Calculated properties

Within r2SCAN, SrZrRh2 [P4/mmm] is found to have an enthalpy of formation of -0.60 eV atom⁻¹.

Sr2NF [R-3m, #166] was studied in DD-r²SCANH, where its calculated band gap equals 3.38 eV.

Y2BC3 [Imm2, #44] was studied in PBEsol (remark: doubtful: the cell and its end members may not have kept one structure), where its YB2–YC2 mixing energy (P6/mmm endmembers as reference) equals 186.9 meV atom⁻¹.

Within PBEsol, PbHgCu2S4 [I-42m, #121] (under biaxial strain of -1% in the (001) plane) (remark: without LO-TO splitting) is found to have a highest Γ-point phonon frequency of 293 cm⁻¹.

Within PBEsol, B3PAsSb [Cm, #8] is found to have a bulk modulus of 135 GPa.

ScLaZnIn [F-43m] was studied in PBEsol, where its electron-phonon resistivity at 300 K equals 66.8 micro-ohm cm.

Within SOGGA11-X, HfBaTe3 [R-3c, #167] is found to have a calculated band gap of 1.82 eV.

AlNiRuMn [F-43m, #216] (uniaxial [001] strain of +0.75%) was studied in WC, where its average DOS within approximately ±0.2 eV of the Fermi level equals 0.656 states/eV per atom, its average electron speed at the Fermi level equals 1.543 10⁵ m/s, its DOS spin polarization near E_F equals 73.05 % and its max. atomic spin moment m_s equals 3.038 μB.

ZrGe [Cmcm, #63] (under biaxial strain of +3% in the (001) plane) was studied in OFR2, where its average DOS within approximately ±0.2 eV of the Fermi level equals 0.364 states/eV per atom, its average electron speed at the Fermi level equals 4.159 10⁵ m/s, its strain energy equals 19.82 meV atom⁻¹ and its average in-plane stress (σ_xx + σ_yy)/2 (tensile > 0) equals 6.082 GPa.

Within LDA, NiYSb [P63/mmc, #194] (lattice fixed to that of YNiAs) is found to have a magnetization M of 0.00 μ_B/atom.

NaGeCl3 [R3c, #161] (under biaxial strain of +2.25% in the (0001) plane) was studied in r²SCAN+D3(BJ)-ATM (remark: without LO-TO splitting), where its highest Γ-point phonon frequency equals 302 cm⁻¹.

TlSbF4 [C2, #5] (under biaxial strain of -2% in the (001) plane) was studied in HSE06, where its calculated minimum direct band gap equals 5.476 eV.

Within WC, Mo2W2TaC5 [P3m1, #156] (remark: doubtful: it includes the strain energy of another functional's geometry) is found to have an enthalpy of formation of -0.27 eV atom⁻¹.

AlGa2Sc2N5 [R3m, #160] was studied in r2SCAN, where its length of lattice vector a equals 3.059 Å, its c-axis length equals 36.87 Å, its calculated density equals 5.443 g/cm3 and its ⟨d_NN⟩ equals 2.131 Å.

Within r2SCAN, Lu3Sc3TaO12 [R3] is found to have a maximum phonon frequency at Γ (simulation cell) of 786.6 cm⁻¹ and a Sc6TaO12–Lu6TaO12 mixing energy (R-3 endmembers as reference) of 8.204 meV atom⁻¹.

CuMo2 [I4/mmm, #139] was studied in PBEsol, where its elastic constant C13 equals 168.8 GPa, its elastic constant C33 equals 328.1 GPa, its elastic constant C44 equals 51.76 GPa, its isotropically averaged Drude plasma energy equals 4.757 eV, its basal-plane Drude plasma energy ħω_p equals 4.654 eV and its c-axis Drude plasma frequency equals 4.958 eV.

Within BEEF-vdW, Cd4S2SeTe [P3m1, #156] is found to have a bulk modulus of 42 GPa.

YLi2NaP2 [P-3m1, #164] was studied in mBJ, where its calculated band gap equals 1.05 eV.

Al3GaIn3Sb7 [R3m, #160] was studied in r2SCAN (remark: doubtful: the gap is so narrow that the bands may be inverted), where its m_h* (harmonic average over directions) equals 0.108 m_0.

Within HSE06, ZrCuIn [P63mc] (on the lattice of ZrAuIn) is found to have a lowest ω_opt(Γ) (< 0 if imaginary) of 86.19 cm⁻¹.

Measurements on unstrained Al5C3N (alloy, P63/mmc) find a band gap of 2.2 eV. Al5C3N [P63mc, #186] (uniaxial [11-20] strain of -1%) was studied in HSE06, where its calculated band gap equals 1.64 eV.

Mg2Si [Fm-3m] (-1% biaxial strain in the (111) plane) was studied in PBEsol, where its strain energy equals 1.794 meV atom⁻¹ and its average in-plane stress (σ_xx + σ_yy)/2 (tensile > 0) equals -1.381 GPa.

Within r2SCAN, spinel Al2MgSe4 is found to have an ε(0) of 11.0.

Within r²SCAN+rVV10, Cs2HfCl4Br2 [I4/mmm] is found to have a volume of 31.8 Å3/atom.